First-principles data

compound	space group	case	theory	result	experiment
Sn2PtS5Se	Cm	+2% biaxial strain in the (100) plane	PBE+D3(BJ)	calculated smallest direct gap 1.096 eV	-
LaSb$_{2}$	Cmcm, #63	(001) in-plane biaxial strain of -1%	DFT-PBEsol	density of states within about 0.2 eV of the Fermi level 0.537 states/eV per atom; energy relative to the unstrained cell 1.834 meV/atom; mean in-plane stress, positive in tension -0.880 GPa	-
TaAgCo2	P4/mmm	on the lattice of TaRuCo2	DFT-PBEsol	net magnetic moment 0.00 μB per atom	-
CdI2	-	sheet	DFT-PBE	formation energy -0.71 eV per atom	-
BiPrTe$_{2}$Cl$_{2}$	P4mm, #99	-	PBE+D3(BJ)	largest spin moment on one atom 1.942 μB	-
cubic K$_{2}$SiF$_{6}$	-	(001) in-plane biaxial strain of +2%	DFT (LDA)	volume 12.7 Å³ per atom	unstrained K2SiF6 (Fm-3m): volume = 14.95 Å³/atom (298 K, diffraction)
GaS	-	sheet	PBE0@PBE	calculated smallest direct gap 4.353 eV	-
ordered AlP$_{0.25}$As$_{0.75}$	R3m, #160	-	GFN1-xTB (tight binding)	elastic constant C44 25.77 GPa; Poisson's ratio (Hill average) 0.306; Vickers hardness (empirical estimate) 4.553 GPa; longitudinal speed of sound in a polycrystal 5.555 km/s; transverse speed of sound in a polycrystal 2.935 km/s; elastic Debye temperature 350.9 K	-